Crystal; Space group; Case; Theory; Volume per atom [A^3/atom]; lab value
GaB3N2As2; Pmm2; -; rev-vdW-DF2; 13.9; -
Hf1 N2 Ti1; R3m, no. 160; -; PBEsol; 13.1; -
Al1 Fe2 In1 Sc4; Pmmm, no. 47; -1.2% (010) biaxial strain; PBE; 17.8; -
Ge1 O8 Si2 W1; C2/m, no. 12; under uniaxial strain of -0.5% in the [010] direction; PBE; 9.6; -
MgIn2HfO6; P-3m1; -; r²SCAN; 12.7; -
O4 Ta1 V1; Cmmm, no. 65; -; CHGNet 0.3.0 (machine-learned potential); 11.5; -
TiGe2O6; C222; -; r2SCAN+rVV10; 17.5; -
Ge1 Si3; C2, no. 5; -4.5% (001) biaxial strain; PBEsol; 20.7; -
hexagonal ZnS; -; under uniaxial strain of -3.6% in the [112̄0] direction; PET-OMAD-S (machine-learned potential); 18.9; unstrained ZnS (P63mc): volume = 19.81 Å³/atom (diffraction)
anatase-type SnO₂; -; -; r²SCAN; 13.6; SnO2 (P42/mnm): volume = 11.92 Å³/atom (diffraction)
MgCdZn2Si2O8; C2; -0.5% biaxial strain in the (010) plane; r²SCAN; 12.0; -
Ni1 Pt1 Si2; Pmc2₁, no. 26; -2.25% (001) biaxial strain; r²SCAN; 13.1; -